* C4 Si1 Sn3 in P-6m2, No. 187: HSE (remark: doubtful: it includes the strain energy of another functional's geometry) ΔEf 1.26 eV/atom
* Ti3Sn in Cmcm, at 12 GPa: DFT-LDA cell volume per atom 15.6 A^3/atom
* B4 Nb3 in Immm, No. 71, ε = +3.6% along [100], all other strain components zero: PET-OMat-S (machine-learned potential) E(ε) − E(0) 21.24 meV per atom, uniaxial normal stress (compression negative) 16.93 GPa
* Mg3 P2 in C2/m, No. 12, -0.8% equibiaxial strain in (001): HSE cell volume per atom 19.6 A^3/atom [experiment: unstrained Mg3 P2 (Pn-3m): volume 20.75 Å³/atom (diffraction)]
* rhombohedral BiFeO3 in R3c, +1.8% shear strain between [0001] and [11-20]: HSE calculated minimum direct band gap 3.574 eV, highest spin magnetic moment among all atomic sites 4.062 μ_B, E(ε) − E(0) 0.362 meV per atom, tangential stress 0.501 GPa [experiment: BiFeO3 (R3c): ordered moment 3.9 μB (for Fe, give or take 0.2, including the spin that spreads onto neighbouring oxygen, at 5 K, by inelastic neutron scattering, on a single crystal)]
* Al1 Cr1 in Pm-3m, No. 221: MACE-MPA-0 (machine-learned potential) GH 66.19 GPa, VRH Young's modulus 167.2 GPa, Poisson's ratio (Voigt–Reuss–Hill average) 0.263
* Ag1 Pd2 Zn1 in Fm-3m, No. 225: GGA-PBEsol cell volume per atom 14.7 A^3/atom
* Ba3 Fe2 Ge1 O9 in P-3m1, No. 164, in the Ba3Fe2SnO9 lattice: BLYP net magnetic moment μ 0.54 μB per atom
* Cu1 Ga2 Ti6 in P-62m, No. 189: r²SCAN density of electronic states g(E) within roughly 0.2 eV on either side of the Fermi level 0.964 states/eV per atom
* Ca2 Te3 Y1 in P-3m1, No. 164: HISS density of electronic states g(E) within roughly 0.2 eV on either side of the Fermi level 0.245 states/eV per atom, GH 29.57 GPa, VRH Young's modulus 73.57 GPa, stiffness matrix element C11 85.32 GPa, stiffness matrix element C12 24.46 GPa, stiffness matrix element C13 33.74 GPa
* Ni2Cu7 in P-31m: SevenNet-l3i5 (machine-learned potential) (remark: without LO-TO splitting) highest-frequency Γ mode without LO–TO splitting 248 cm-1
* Nb9 S8 in P1, No. 1, in the V9S8 lattice: DFT-LDA density of electronic states g(E) within roughly 0.4 eV on either side of the Fermi level 0.396 states/eV per atom
* Cr1 V5 W2 in I4/mmm, No. 139, under 3 GPa pressure: rMS-RPBEl density of electronic states g(E) within roughly 0.2 eV on either side of the Fermi level 1.111 states/eV per atom
* S1 Se1 Zn2 in P-4m2, No. 115: LAK orientationally averaged effective hole mass (harmonic average) 0.412 m₀
* Eu1 Ir2 Sb2 in I4/mmm, No. 139: GGA-PBEsol cell volume per atom 21.9 A^3/atom
* C2H6Hg in P2_1/c, No. 14, under 1.5 GPa pressure: HSE06+D3 cell volume per atom 9.8 A^3/atom